First-principles data

LiSrVS4 in I-4, no. 82 was studied in DFT (PBE), where its formation energy from the elements equals -1.27 eV per atom.

Na2CdO2 in I41/acd was studied in DFT (r2SCAN), where its ρ_calc equals 4.46 g/cm3 and its crystal binding energy relative to isolated atoms equals 2.75 eV per atom.

TaBeAs in Pnma, no. 62 was studied in DFT (r2SCAN), where its net spin moment equals 0.00 Bohr magnetons per atom.

CsMoCl4 in Cmcm, no. 63 was studied in r2SCAN+rVV10, where its formation energy from the elements equals -1.57 eV per atom.

Tl2W6Te3S3 in P-62m, no. 189 was studied in DFT (r2SCAN), where its G equals 22 GPa and its Young's modulus E equals 55 GPa.

Within DFT-LDA, shandite-type Ni3Pb2Se2 in R-3m (compare: mixture) is found to have a DFT-LDA atomic volume of 17.61 A^3/atom, an E_form calculated within the LDA of -0.267 eV per atom and a maximum atomic moment m_max within the LDA of 0.00 μ_B. Experimentally, it has a volume of 18.59 Å³/atom (diffraction).

YCoIn5 in P4/mmm, no. 123 was studied in DFT (r2SCAN), where its calculated Eg equals 0.00 eV.

Li2ZrS3 in C2/m, no. 12 was studied in DFT (PBE), where its calculated Eg equals 1.44 eV.